First-principles data

With PET-OMat-S (machine-learned potential), we obtain for rhombohedral Au1 V1 (space group No. 166) a volume per atom of 15.7 A^3/atom.
Calculations on tetragonal Mg3 O6 Sn2 Zn1 (space group No. 99) (at 4.5 GPa) with HSE06+D3 yield a volume per atom of 14.0 A^3/atom.
With PET-OMat-S (machine-learned potential), we obtain for trigonal Cl6 Cs2 Cu1 Ni1 (space group No. 164) a volume per atom of 27.9 A^3/atom.
With SevenNet-0 (machine-learned potential), we obtain for cubic Cl6 K1 V1 (space group No. 216) a volume per atom of 30.8 A^3/atom.
Calculations on BaSrTi2O6 (space group P4/mmm) with r2SCAN yield a volume per atom of 12.4 A^3/atom.
Calculations on tetragonal Cu2 Mg1 Te4 Ti1 (space group No. 82) with HSE06 yield a volume per atom of 28.9 A^3/atom.
With rev-vdW-DF2, we obtain for orthorhombic Mo1 Nb2 S8 Ti1 (space group No. 44) (at 1 GPa) a volume per atom of 18.4 A^3/atom.
With r2SCAN, we obtain for W3Sn (space group Pm-3n) a volume per atom of 16.8 A^3/atom.
Calculations on rhombohedral Br1 I6 Rb1 (space group No. 166) with LDA yield a volume per atom of 41.8 A^3/atom.
Calculations on PdAgZnAl (space group F-43m) with HSE06 yield a volume per atom of 15.1 A^3/atom.
Calculations on orthorhombic Cu1 Te5 (space group No. 65) with r2SCAN yield a volume per atom of 30.8 A^3/atom.
Calculations on cubic Co2 Mg1 Si1 (space group No. 225) with LDA yield a volume per atom of 10.9 A^3/atom.
With PBEsol, we obtain for monoclinic Zn₃Sb₂ (trizinc diantimonide) (space group No. 12) (-2.4% biaxial strain in the (010) plane) a volume per atom of 23.6 A^3/atom.
Calculations on tetragonal Bi1 Sc1 Zn1 (space group No. 129) with LDA yield a volume per atom of 21.8 A^3/atom.
Calculations on tetragonal Ga1 Hf8 N4 (space group No. 87) with r2SCAN yield a volume per atom of 15.4 A^3/atom.
Measurements on Al (Fm-3m) find a volume of 16.60 Å³/atom (diffraction). Calculations on hexagonal Al (aluminum) (space group No. 191) with LDA yield a volume per atom of 17.9 A^3/atom.